Simulation summary

Formula, Space group, System, Theory, Remark, Result, measured
Sn3SSe5, "P3m1, no. 156", -, optB88-vdW, -, bulk modulus 32 GPa, -
Na4BaS2Br2, "P4/mmm, no. 123", -, PET-MAD-S 1.6 (machine-learned potential), without LO-TO splitting, top optical phonon 303 cm-1, -
LiIn2Ge2, "I41/amd, no. 141", -, PBE, -, volume 24 Å³/atom, -
WSTe, "P-3m1, no. 164", "P-3m1 chemical order, 15% hetero-pairs", LDA, doubtful: it includes the strain energy of another functional's geometry, energy of formation -0.5 eV/atom, -
GeSiO4, "P-421m, no. 113", "+2.4% biaxial strain in (001), no Poisson relaxation", PET-OMat-S (machine-learned potential), -, "energy relative to the unstrained cell 12.83 meV/atom; mean in-plane stress, positive in tension 8.931 GPa", -
WMoSe4, -, two-dimensional structure, HSE06, -, computed band gap 2.2 eV, -
Mg3Hg, Pm-3m, on the lattice of Mg3In, PBEsol, -, density of states within about 0.2 eV of the Fermi level 0.412 states/eV per atom; shear modulus (Hill average) 14.99 GPa; Young's modulus (Hill average) 39.21 GPa; elastic constant C11 48.19 GPa; elastic constant C12 26.97 GPa; elastic constant C44 18.89 GPa, -
ferroelectric orthorhombic HfO2, -, (001) in-plane biaxial strain of -2%, SevenNet-0 (machine-learned potential), -, "energy relative to the unstrained cell 12.49 meV/atom; mean in-plane stress, positive in tension -9.048 GPa", -
Ta3VO10, "P4mm, no. 99", -, PBEsol, -, energy of formation -2.6 eV/atom, -
GeBi2Te4, -, "sheet, +1.6% biaxial strain in its plane", MACE-MPA-0 (machine-learned potential), without LO-TO splitting, top optical phonon 183 cm-1, -
Pt3Ni3GeSi2, "I-4m2, no. 119", (001) in-plane biaxial strain of -0.75%, PBE, -, volume 15 Å³/atom, -
Mg2ZnSTe2, "P3m1, no. 156", -, MACE-MPA-0+D3(BJ) (machine-learned potential), -, elastic constant C44 8.54 GPa; Poisson's ratio (Hill average) 0.376; longitudinal speed of sound in a polycrystal 3.813 km/s; transverse speed of sound in a polycrystal 1.702 km/s; elastic Debye temperature 187.1 K, -
Heusler TiFe2Sn, "Fm-3m, no. 225", -, LDA, doubtful, density of states within about 0.2 eV of the Fermi level 0.161 states/eV per atom, -
HfSiO4, F-43m, -, PBE, -, shear modulus (Hill average) 21.93 GPa; Young's modulus (Hill average) 61.57 GPa; Poisson's ratio (Hill average) 0.404; longitudinal speed of sound in a polycrystal 6.518 km/s; transverse speed of sound in a polycrystal 2.621 km/s, "HfSiO4 (I41/amd): Young's modulus = 297 GPa (powder, nanoindentation)"
L12 VPt3, -, (111) in-plane biaxial strain of -1%, MEAM (force field), -, "energy relative to the unstrained cell 3.920 meV/atom; mean in-plane stress, positive in tension -4.504 GPa", -
Ba2ZrTiO6, "Fm-3m, no. 225", -, rigid-ion Morse (force field), -, energy relative to the P4/mmm structure -7.04 meV/atom, -
FeSe, "Cmme, no. 67", (001) in-plane biaxial strain of +2.4%, HSE06, -, largest spin moment on one atom 3.112 μB, -
2H-WSe2, -, (0001) in-plane biaxial strain of -2%, LDA, -, computed band gap 0.8 eV, "unstrained WSe2 (P63/mmc): band gap = 1.21 eV (indirect, bulk)"
TiNiGe, Pnma, at 9 GPa, PBEsol, -, volume 13 Å³/atom, -
AlB2-type ErSi2, -, +1% [0001] uniaxial strain, PBEsol, -, lattice constant a 4.006 Å; lattice constant c 3.841 Å; density 6.950 g/cm³; mean distance to the nearest neighbour 2.544 Å; shortest distance from Si to its first shell of neighbours 2.313 Å; longest distance from Si to its first shell of neighbours 2.313 Å, "unstrained ErSi2 (P6/mmm): density = 7.31 g/cm³ (X-ray density); unstrained ErSi2 (hexagonal, P6/mmm): a = 3.78 Å"
HfZrNb2N4, "Pmm2, no. 25", -, optB88-vdW, doubtful: it includes the strain energy of another functional's geometry, energy of formation -1.6 eV/atom, -
BaPbTi2O6, "Pmm2, no. 25", -, PBEsol, -, density 7.127 g/cm³; mean distance to the nearest neighbour 2.030 Å; lattice constant a 3.922 Å; lattice constant b 5.621 Å; lattice constant c 5.667 Å; mean distance from the Ti site to its 6 nearest neighbours 1.991 Å, -
HfMoTi2O8, Cmmm, -, HSE06, -, net moment 0.2 μB/atom, -
Mn2Pd3Ag3, "I4mm, no. 107", -1.5% [001] uniaxial strain, SevenNet-l3i5 (machine-learned potential), -, volume 16 Å³/atom, -
W2Se3Te, "Imm2, no. 44", "Imm2 chemical order, 29% hetero-pairs", rVV10, -, computed smallest direct gap 0.929 eV, -
Ga2SeS, "P-6m2, no. 187", -, PBE+D4, -, mean electron mass 0.16 m_e, -
Ga2TeSe, "P3m1, no. 156", under 4 GPa, PBE+D3(BJ), -, change in volume -9.423 %, -
Nb2CN, "Imm2, no. 44", -, PBEsol, -, volume 11 Å³/atom, -
Sr2ZrTiO6, "P4mm, no. 99", -, PBEsol, -, density 5.231 g/cm³; mean distance to the nearest neighbour 2.100 Å; lattice constant a 4.000 Å; lattice constant c 8.140 Å; shortest distance from Ti to another atom 1.818 Å, -
YCu2Er, Fm-3m, -, PBEsol, -, elastic Debye temperature 263.6 K, -
orthorhombic CaH2, -, -, PBEsol, -, mean electron mass 0.70 m_e, -
Ti4TaW3C4, Cm, -, PET-MAD-S 1.6 (machine-learned potential), -, volume 13 Å³/atom, -